## Ag2Cu7 (I4/mmm)
DFT (PBEsol) results
enthalpy of formation: 0.05 eV per atom

## NbPd2 (Immm), (010) surface, 7.8 Å film
DFT (PBEsol) results
calculated electronic band gap: 0.00 eV

## Zn2CdMgSe4 (P3m1)
hybrid DFT (HSE06) results
calculated widest gap in the density of states around EF: 2.084 eV
calculated gap between the highest occupied and lowest unoccupied levels: 2.084 eV

## Si2C (disilicon carbide) (P2/m), (010) surface plane, slab thickness = 7.7 Å
DFT (PBEsol) results
surface energy γ: 1.84 J/m²

## TiCu2Li2S4 (001) surface (I-42m), slab thickness = 16.8 Å
MACE-MPA-0 (machine-learned potential) results
surface energy γ: 0.37 J/m²

## Ni2PdCo3 (110) surface (P4/mmm), slab thickness = 3.5 Å
DFT (PBEsol) results
surface energy γ: 2.42 J/m²

## Zn2Mg2Sr (I4/mmm), neutral missing Zn atom, 25-atom cell, μi = μi(pure element)
DFT (PBEsol) results
formation energy: 0.78 eV

## CdMg3Te4 (P-4m2), Bi atom occupying a Te lattice site (next to 2 Cd and 2 Mg), 1/16 substitution
DFT (LDA) results
remark: doubtful
calculated widest gap in the density of states around EF: 1.163 eV
experiment: CdMg3Te4 (alloy, F-43m): band gap 2.8 eV (film)